Calculated properties

| Formula | Symmetry | Case | observed | Method | Result |
|---|---|---|---|---|---|
| tetragonal Zr4CuSi | No. 124 | (211) face | - | r2SCAN meta-GGA | vacuum work function 3.98 eV |
| C49 titanium disilicide | - | rhodium dissolved at low concentration | - | DFT (PBEsol) | rhodium heat of solution -0.91 eV; Rh solution enthalpy at saturation 0.56 eV; change in crystal volume on incorporating a single rhodium impurity 1.7 Å3 |
| tetragonal CuZn2AlS4 | No. 121 | (001) face | - | r2SCAN meta-GGA | γ_surf 0.77 J/m2 |
| monoclinic Sr7Ca2Mn3V2O20 | No. 12 | - | - | r2SCAN+U | average volume per atom 13.8 Å³/atom |
| cubic gold diantimonide | No. 205 | - | density = 9.98 g/cm³ (aurostibite, synthetic) | r2SCAN+rVV10 | ρ_calc 9.73 g cm⁻³; decomposition energy (negative if stable) -48 meV atom⁻¹; cohesive energy E_c 3.19 eV/atom; total density of states (TDOS) at E_F 0.40 per eV per atom |
| tetragonal ZnInGaTe4 | No. 82 | - | - | HSE06 hybrid DFT | theoretical band gap 1.83 eV |
| monoclinic NiCoAs2S2 | No. 4 | - | - | r2SCAN meta-GGA | bulk modulus B_0 123 GPa |
| orthorhombic indium orthotantalate | No. 65 | - | InTaO4 (P2/c): volume = 11.98 Å³/atom (diffraction) | r2SCAN meta-GGA | average volume per atom 12.3 Å³/atom |
| MgHgCd2S4 | I-42m | - | - | r2SCAN+rVV10 | ΔH_f -0.85 eV/atom |
| cubic Y2AgTl | No. 225 | (211) face | - | r2SCAN meta-GGA | γ_surf 1.13 J/m2 |
| Ba2P2S6 | P21/c | - | - | an estimate of Ce³⁺'s light (r2SCAN+U ΔSCF and a learned potential's force constants) | estimated ΔE_Stokes(Ce³⁺) 0.17 eV; estimated bandwidth of each component of the Ce³⁺ emission doublet at 300 K 161 meV |
| YZrMn4Ge4 | P4/mmm | - | - | r2SCAN meta-GGA | mean E_vac for a set of vacancies 1.12 eV |